Calculated properties

AM05 gives cubic SiP2O7 [Pa-3, #205] a volume of 11.4 Å³/atom. Experimentally, SiP2O7 (P21/c) has a volume of 11.01 Å³/atom (diffraction).
r2SCAN+D4 predicts that K2SiO3 [P21/c, #14] has a volume of 16.5 Å³/atom. Experiment gives it a volume of 16.80 Å³/atom (diffraction).
r2SCANh predicts that LuAg2 [I4/mmm] has a volume of 20.1 Å³/atom.
rev-vdW-DF2 predicts that NiAs-type PtPb has a volume of 22.7 Å³/atom. Experimentally, it has a volume of 21.49 Å³/atom (diffraction).
AM05 predicts that CoGa3 [P42/mnm, #136] has a volume of 15.1 Å³/atom. In experiments on it, the volume is 15.60 Å³/atom (diffraction).
PET-OMat (a learned potential that was trained on PBE), at its own relaxed structure and not DFT's predicts that AlB2-type LuB2 has a volume of 11.3 Å³/atom. In the lab, it shows a volume of 11.26 Å³/atom (diffraction).
r2SCAN predicts that NbPt3 [P21/m] has a volume of 15.6 Å³/atom. In the lab, NbPt3 (P21/m) shows a volume of 15.35 Å³/atom (diffraction).
r2SCAN+D4 predicts that Ag2MoI4O14 [C2/c, #15] has a volume of 14.4 Å³/atom. As measured, Ag2MoI4O14 (C2/c) has a volume of 14.80 Å³/atom (293 K, diffraction).